## monoclinic Ni-Ga compound NiGa (C2/m)
DFT (r2SCAN) results
formation energy per atom: -0.36 eV/atom
experiment: NiGa (Pm-3m): formation enthalpy -89.7 kJ/mol (give or take 0.02, by high-temperature direct synthesis calorimetry)

## orthorhombic vanadium cobalt nickel silicide (VCo₂Ni₆Si₂) (Immm)
DFT-PBEsol results
formation energy per atom: -0.35 eV/atom

## cubic Cr-Zn compound Cr₃Zn (Pm3̄n)
DFT (r2SCAN) results
formation energy per atom: 0.11 eV/atom

## monoclinic iron boride (FeB₃) (P2₁/m)
DFT-PBEsol results
formation energy per atom: -0.27 eV/atom

## orthorhombic copper gallium oxide (Cu₂GaO₄) (Imma)
r²SCAN+U results
formation energy per atom: -1.17 eV/atom

## AuGaSiO5 (C2/m)
DFT (r2SCAN) results
formation energy per atom: -1.75 eV/atom

## trigonal Sn₃(PO₄)P (P3)
r²SCAN+rVV10 results
formation energy per atom: -1.25 eV/atom

## trigonal manganese titanium iridium oxide (MnTiIrO₆) (P3̄1m)
r²SCAN+U results
formation energy per atom: -1.97 eV/atom

## trigonal zinc nickel oxide (Zn₂NiO₃) (P3̄m1)
r²SCAN+U results
formation energy per atom: -1.48 eV/atom

## trigonal scandium indium sulfide (ScIn₅S₄) (P3̄)
r²SCAN+rVV10 results
formation energy per atom: -0.85 eV/atom

## orthorhombic molybdenum chromium carbide (Mo₃CrC₃) (Pmm2)
DFT (r2SCAN) results
formation energy per atom: -0.09 eV/atom

## tetragonal mercury cadmium iodide (Hg₂CdI₄) (I4̄2m)
r²SCAN+rVV10 results
formation energy per atom: -0.38 eV/atom

## Ti2FeCoSi (Cm)
DFT (r2SCAN) results
formation energy per atom: -0.52 eV/atom

## monoclinic strontium lanthanum nickel telluride (SrLa₂NiTe₅) (P2₁/m)
DFT (r2SCAN) results
formation energy per atom: -1.47 eV/atom

## tetragonal lithium indium aluminum germanide (Li₂InAlGe₂) (P4̄m2)
DFT (r2SCAN) results
formation energy per atom: -0.34 eV/atom

## NiIrO4 (Cmmm)
DFT (r2SCAN) results
formation energy per atom: -0.96 eV/atom

## cubic Mn-Cu-In compound Mn₂CuIn (F4̄3m)
DFT (r2SCAN) results
formation energy per atom: -0.03 eV/atom

## orthorhombic KSiON (Ima2)
DFT (r2SCAN) results
formation energy per atom: -1.82 eV/atom

## orthorhombic Cs₂Mn₂InAsF₆ (C222₁)
r²SCANh results
formation energy per atom: -2.51 eV/atom

## eta-carbide Nb₃Cr₃C
DFT (r2SCAN) results
formation energy per atom: -0.11 eV/atom

## cubic barium nickel chloride (BaNi₂Cl₆) (Fd3̄m)
r²SCAN+U results
formation energy per atom: -1.42 eV/atom

## orthorhombic Nb₂SeS₂ (C222₁)
r²SCAN+rVV10 results
formation energy per atom: -1.25 eV/atom

## monoclinic titanium nickel nitride (Ti₅NiN) (C2/m)
DFT (r2SCAN) results
formation energy per atom: -0.68 eV/atom

## tetragonal copper nickel oxide (Cu₂Ni₅O₈) (I4/m)
r²SCAN+U results
formation energy per atom: -1.02 eV/atom

## SrHf2CoP4 (P3m1)
DFT (r2SCAN) results
formation energy per atom: -1.06 eV/atom

## SbSe3 (P21/m)
r²SCAN+rVV10 results
formation energy per atom: -0.07 eV/atom

## tetragonal LaBiOSeS (P4/nmm)
DFT (r2SCAN) results
formation energy per atom: -1.96 eV/atom

## orthorhombic NbSeF₂ (Cmmm)
r²SCAN+rVV10 results
formation energy per atom: -2.41 eV/atom

## ZnNiZrO4 (P4122)
r²SCAN+U results
formation energy per atom: -2.43 eV/atom

## ZnNb2Te4 (F-43m)
r²SCAN+rVV10 results
formation energy per atom: -0.39 eV/atom

## orthorhombic yttrium aluminum arsenide (YAlAs₂) (Pmn2₁)
r²SCAN+rVV10 results
formation energy per atom: -1.18 eV/atom

## MnThN3 (Pm-3m)
DFT-PBEsol results
formation energy per atom: -0.89 eV/atom